Calculated properties

Compound	Space group	System	Method	Result	measured
Cr3C2	Pnma	-	SCAN	volume 8.8 Å³/atom	volume 9.02 Å³/atom (diffraction)
vacancy-ordered double perovskite Cs2SnBr6	-	geometry optimized at the r²SCAN+rVV10 level	CAM-B3LYP	computed least direct gap 5.03 eV	-
chalcopyrite CdSnAs2	I-42d, tetragonal	-	BLYP	isotropic shear modulus 21.6 GPa; isotropic Young's modulus 54.6 GPa; isotropic Poisson's ratio 0.265; elastic constant C11 58.1 GPa; elastic constant C12 28.9 GPa; elastic constant C13 29.3 GPa	Young's modulus 75.3 GPa
pyrophanite (MnTiO3)	R-3, rhombohedral	after r2SCAN+U structural relaxation	G₀W₀@r2SCAN+U	computed band gap 3.52 eV	-
α-Cr2O3	-	-	DFT (PBEsol)	lattice constant a 4.842 Å; lattice constant c 13.730 Å	a = 4.957, c = 13.592 Å (diffraction)
Li2ZrF6	P-31m	-	r2SCAN, harmonic	highest phonon at Γ with LO-TO splitting 634 cm⁻¹	-
EuZn2P2	P-3m1, trigonal	-	revPBE	spin moment of Eu 6.75 μB	-
Ba3Cr2O8	R-3m, rhombohedral	-	r2SCAN+rVV10	formation energy -2.78 eV/atom	-
Fe3Al2Si4	Cmcm, orthorhombic	-	revPBE+D3	net magnetic moment 0.00 μB/atom	-
rock-salt LiBr	Fm-3m, cubic	-	AM05	volume 20.5 Å³/atom	volume 20.81 Å³/atom (diffraction)
ZrAu2	I4/mmm, tetragonal	-	DFT (PBE)	formation energy -0.60 eV/atom	-
Na2W2O7	Cmce, orthorhombic	-	PBE0	computed least direct gap 6.33 eV	-